| formula | symmetry | system | method | remark | result | experimental value |
|---|---|---|---|---|---|---|
| Al4SiC4 | P63mc | +2% axial strain in the [1-100] direction | PBE0 | - | calculated smallest direct gap 3.286 eV; strain energy 4.613 meV atom⁻¹; σ_uniaxial (tensile > 0) 6.594 GPa | unstrained Al4SiC4 (hexagonal wurtzite-type Al4SiC4, P63mc): smallest direct gap 3.2 eV (phase modulated spectroscopic ellipsometry) |
| AuAgO2 | Pmna | - | GGA-PBEsol | - | E_f -0.14 eV atom⁻¹ | - |
| HgTl2Cl2 | I4/mmm | - | DFT-LDA | - | m_h* (harmonic average over directions) 2.051 mₑ | - |
| NbTe2Br2 | P-1 | +3% (001) biaxial strain | PET-OMat-S+D3(BJ) (machine-learned potential) | - | cell volume per atom 29.3 Å³ per atom | - |
| MgCdZn2Te2S2 | P2 | - | r²SCAN | - | cell volume per atom 26.2 Å³ per atom | - |
| ordered TaAs1.5P0.5 | P1 | - | GAM | - | cell volume per atom 17.0 Å³ per atom | - |
| PtAg3 | Pm-3m | -1% axial strain in the [001] direction | HISS | - | lowest zone-center optical phonon frequency (negative if imaginary) 111.0 1/cm | - |
| Ni2S | Cmcm | in the unit cell of Ni2Se | optB86b-vdW | - | density of states within about 0.2 eV of the Fermi energy 1.020 states/eV per atom | - |
| SrBeSbH | P3m1 | -3% axial strain in the [0001] direction | PET-MAD-S 1.6 (machine-learned potential) | without LO-TO splitting | highest optical phonon frequency at Γ 1562 1/cm | - |
| c-Zr3N4 | I-43d | - | r²SCAN | - | cell length a 6.776 Å; crystallographic density D_x 7.038 g/cc; mean nearest-neighbour distance 2.215 Å | a = 6.74 Å (powder), density 7.15 g/cm³ (cubic (c-Zr3N4)) |
| AuAgIn4 | P4/mmm | - | GGA-PBEsol | - | bulk modulus K 62 GPa | - |
| Zn2HgSe2Te | Cm | - | r²SCAN+D3(BJ) | - | cell volume per atom 26.2 Å³ per atom | - |
| Nb3Co2Cu | P-3m1 | - | MACE-MPA-0 (machine-learned potential) | - | cell volume per atom 14.5 Å³ per atom | - |
| In2Se | Cmcm | - | BEEF-vdW | - | density of states within about 0.2 eV of the Fermi energy 0.301 states/eV per atom | - |
| RbScIn2I6 | R3 | - | GGA-PBEsol | without LO-TO splitting | highest optical phonon frequency at Γ 195 1/cm | - |
| BeHg2Zn2Te5 | R3m | - | HSE | - | calculated smallest direct gap 1.127 eV | - |